Calculated properties

Task: estimate the r2SCAN-L result for tetragonal MgHf2Ti (P4/mmm).
Answer: volume 20.8 A^3/atom

Q: What does HISS give for orthorhombic LaCoO3 (Imma)?
A: The volume is 10.8 A^3/atom.
In the lab, LaCoO3 (Pm-3m) shows a volume of 11.15 Å³/atom (diffraction).

Q: What does DFT-PBEsol give for CuPt-ordered InGaP2 (R3m)?
A: The volume is 22.7 A^3/atom.

Q: What does PET-MAD-S 1.6+D3(BJ) (machine-learned potential) give for H6O2ICl (R3m) (-2% biaxial strain in the (0001) plane)?
A: The volume is 13.5 A^3/atom.

Task: estimate the rev-vdW-DF2 result for hexagonal HfGe2 (P6222).
Answer: volume 18.2 A^3/atom
When HfGe2 (Cmcm) is measured, the volume is 18.03 Å³/atom (diffraction).

Q: What does DFT-PBEsol give for 10H-ZnS (under biaxial strain of +0.75% in the (11-20) plane)?
A: The volume is 19.4 A^3/atom.
Measurements on unstrained ZnS (10-layer polytype, P63mc) find a volume of 19.76 Å³/atom (diffraction).

Q: What does WC give for fluorite CaF2?
A: The volume is 13.3 A^3/atom.
Experiment gives it a volume of 13.59 Å³/atom (diffraction).

Task: estimate the DFT (LDA) result for rhombohedral CsBiTe2 (R-3m).
Answer: volume 38.6 A^3/atom

Q: What does DFT-HSE06 give for tetragonal Zn4IrCu (I4/mmm)?
A: The volume is 16.7 A^3/atom.

Q: What does HISS give for monoclinic Ca6Si2SO (C2/m)?
A: The volume is 24.3 A^3/atom.

Task: estimate the DFT-PBEsol result for trigonal Ga3Al3N2Sb4 (P3m1).
Answer: volume 22.6 A^3/atom

Task: estimate the DFT-PBEsol result for monoclinic NaAgGe2H6 (Pm).
Answer: volume 13.8 A^3/atom

Q: What does SevenNet-0 (machine-learned potential) give for wurtzite GaP (P63mc) (at 1 GPa)?
A: The volume is 20.6 A^3/atom.
As measured, GaP (F-43m) at ambient pressure has a volume of 20.24 Å³/atom (diffraction).

Q: What does MACE-MPA-0 (machine-learned potential) give for Cs2ThBr3Cl2I (Fmm2)?
A: The volume is 43.9 A^3/atom.

Task: estimate the OFR2 result for cubic LiMgIrSn (F-43m).
Answer: volume 16.0 A^3/atom

Task: estimate the DFT-r2SCAN result for KHBrI (P1).
Answer: volume 38.6 A^3/atom